Crystal & Space group & Case & Functional & Result & measured \\
\hline
TiNb$_2$C$_2$ & C2/c & silicon at the carbon position, 1-in-12 replacement & r²SCAN & lattice constant a 5.464 Å; b lattice parameter 9.462 Å; lattice constant c 5.459 Å; average nearest-neighbor distance at the 6-coordinate dopant site 2.374 Å; lattice volume change on a per-atom basis 3.380 % & - \\
MgHg$_2$STe$_2$ & Cm & - & GGA-PBEsol & lattice constant a 7.648 Å; b lattice parameter 4.434 Å; lattice constant c 10.80 Å; theoretical density 6.463 g/cc; average nearest-neighbour interatomic distance 2.675 Å; average distance from Te to its 4 nearest neighbors 2.782 Å & - \\
Ti$_2$TaPt$_3$ & Imma & - & r²SCAN & lattice constant a 3.965 Å; b lattice parameter 7.922 Å; lattice constant c 11.88 Å & - \\
ordered Fe$_3$Sn$_{0.5}$Si$_{0.5}$ & P4/mmm & copper at the iron position (8-fold site), 1-in-24 replacement & GGA-PBEsol & lattice constant a 3.963 Å; lattice constant c 5.991 Å; average nearest-neighbor distance at the 8-coordinate dopant site 2.396 Å; lattice volume change on a per-atom basis 0.158 % & - \\
Ga$_6$PAs$_5$ & P31m & - & r²SCAN & lattice constant a 6.874 Å; lattice constant c 6.539 Å & - \\
tetragonal Ba$_2$CaReO$_6$ & - & technetium at the rhenium position, 1-in-4 replacement & GGA-PBEsol & lattice constant a 5.867 Å; lattice constant c 8.336 Å; average nearest-neighbor distance at the 6-coordinate dopant site 1.937 Å; lattice volume change on a per-atom basis -0.121 % & - \\
Cu2CdSnTe4 & I-42m & Ir substituting for Cd, 1 in 4 & r²SCAN & lattice constant a 6.234 Å; lattice constant c 12.23 Å; average nearest-neighbor distance at the 4-coordinate dopant site 2.549 Å; lattice volume change on a per-atom basis -1.829 % & - \\
Cs$_2$NaTbCl$_6$ & Fm$\bar{3}$m & bromine at the chlorine position, 1-in-18 replacement & GGA-PBEsol & lattice constant a 10.71 Å; average nearest-neighbor distance at the 2-coordinate dopant site 2.775 Å; lattice volume change on a per-atom basis 0.959 % & - \\
monoclinic CsSnCl3 & P21/c & - & GGA-PBEsol & lattice constant a 5.642 Å; b lattice parameter 7.759 Å; lattice constant c 16.02 Å; theoretical density 3.546 g/cc; average nearest-neighbour interatomic distance 2.725 Å; lattice angle β of the conventional cell 107.1 ° & a = 5.729, c = 16.918 Å (monoclinic, 300 K, powder XRD, on the paper's own axes), density = 3.45 g/cm³ (monoclinic, single crystal, directly measured density) \\
NbIr$_3$ & Pm$\bar{3}$m & zinc at the niobium position, 1-in-8 replacement & r²SCAN & lattice constant a 3.892 Å; average nearest-neighbor distance at the 12-coordinate dopant site 2.759 Å; lattice volume change on a per-atom basis -0.592 % & - \\
Mn3Fe4 & R3 & - & r²SCAN & lattice constant a 10.58 Å; lattice constant c 2.428 Å & - \\
ZrRuRhGa & F$\bar{4}$3m & tungsten at the zirconium position, 1-in-8 replacement & r²SCAN & lattice constant a 6.249 Å; average nearest-neighbor distance at the 8-coordinate dopant site 2.630 Å; lattice volume change on a per-atom basis -0.739 % & - \\